Calculated properties

In experiments on unstrained Sb2SeTe2 (R-3m), the volume is 30.32 Å³/atom (302 K, diffraction). LDA gives tetradymite-type Sb2SeTe2 (R-3m) (-2% biaxial strain in the (0001) plane) a volume of 29.0 Å³/atom.

r2SCAN gives ordered Ta0.25Nb0.75P (C2/m, No. 12) a density of states within about 0.2 eV of the Fermi level of 0.690 states/eV per atom.

LDA gives MnFePtNi (P4mm, No. 99) (remark: doubtful: it relaxed to a cell whose proportions differ from the given one's by over 8%) a volume of 11.6 Å³/atom.

PBE gives Pb2BiNbO6 (P4/mmm, No. 123) a volume of 15.6 Å³/atom.

CHGNet 0.3.0 (machine-learned potential) predicts that MgCdZnO3 (P3m1, No. 156) (+0.75% strain applied along the [1-100] axis) (remark: without LO-TO splitting) has a top optical phonon of 519 cm-1.

PBEsol predicts that Zn8S5Se3 (P3m1) has a calculated band gap of 1.38 eV.

PBEsol gives HfTiNbN3 (Cmmm) an energy of formation of -1.71 eV/atom.

r2SCAN predicts that YAlO3 (R-3c) (+2.25% biaxial strain in the (0001) plane) has a lowest optical phonon at the zone centre (negative if imaginary) of 73.65 cm⁻¹.

PBEsol predicts that Ag2PtO2 (R-3m, No. 166) (remark: doubtful: it includes the strain energy of another functional's geometry) has an energy of formation of -0.10 eV/atom.

PBEsol gives ordered Hg0.5Zn0.5S (P3m1, No. 156) (at a pressure of 1 GPa) (remark: without LO-TO splitting) a top optical phonon of 333 cm-1.

PBEsol predicts that Pd3NiSi8 (Pmmm) (on the lattice of Co3NiSi8) (remark: doubtful: the average over energy may be far from the value at the Fermi level itself, and can even change the other way) has a density of states within about 0.4 eV of the Fermi level of 0.266 states/eV per atom.

LDA predicts that AgInS2 (R-3m, No. 166) has an energy of formation of -0.56 eV/atom.

RPBE gives TaSSe (R3m, No. 160) a density of states within about 0.2 eV of the Fermi level of 0.783 states/eV per atom and a mean Fermi velocity of 2.570 10⁵ m/s.

In the lab, HfC (Fm-3m) shows a shear modulus of 193 GPa (300 K), a Young's modulus of 461 GPa (B1 NaCl, 298 K), a C11 of 500 GPa (B1 NaCl, 298 K), a C12 of 114 GPa (B1 NaCl, 298 K) and a C44 of 180 GPa. PBE predicts that B1 HfC has a density of states within about 0.2 eV of the Fermi level of 0.139 states/eV per atom, a shear modulus (Hill average) of 184.8 GPa, a Young's modulus (Hill average) of 441.5 GPa, an elastic constant C11 of 513.6 GPa, an elastic constant C12 of 104.0 GPa and an elastic constant C44 of 172.6 GPa.

PBE gives a freestanding sheet of ZrSnS2Se2 (ε_biax = +0.5% in plane) an ionization energy of 6.26 eV.

HSE06 gives Sn4S7Se (P3m1) a calculated smallest direct gap of 1.821 eV.

revTPSS gives Ni2Al (P-3m1, No. 164) a density of states within about 0.2 eV of the Fermi level of 0.528 states/eV per atom.

PBE gives w-BN (P63mc, No. 186) ((10-10) biaxial strain, ε = -3%) a lowest optical phonon at the zone centre (negative if imaginary) of 473.5 cm⁻¹.

PET-MAD-S 1.6 (machine-learned potential) predicts that Hf2CSi (Pmm2, No. 25) has an energy of formation of -0.31 eV/atom.

Experiment gives Mo2S3Se (alloy, P63/mmc) an optical gap of 1.79 eV (1 layer, photoluminescence). HSE06 predicts that Mo2S3Se (P3m1) has a calculated band gap of 1.25 eV.

EAM (force field) gives Ni2Al5 (R-3m, No. 166) ((0001)-plane biaxial strain: +1.6%, cell clamped out of plane) an energy relative to the unstrained cell of 5.243 meV/atom and a mean in-plane stress, positive in tension of 3.540 GPa.

BLYP+D3 predicts that InAl3NAs3 (Cm, No. 8) has a calculated smallest direct gap of 0.706 eV.

PBEsol predicts that ordered CdS0.5Se0.5 (P3m1, No. 156) ((11-20) biaxial strain, ε = -1.5%) has a lattice constant a of 4.187 Å, a lattice constant c of 6.780 Å, a density of 5.332 g/cm³, a mean distance to the nearest neighbour of 2.542 Å, a shortest distance from S to its first shell of neighbours of 2.515 Å and a longest distance from S to its first shell of neighbours of 2.546 Å.

LDA gives Sr2RhO4 (I4/mmm, No. 139) a density of states within about 0.2 eV of the Fermi level of 0.622 states/eV per atom and a largest spin moment on one atom of 0.000 μB.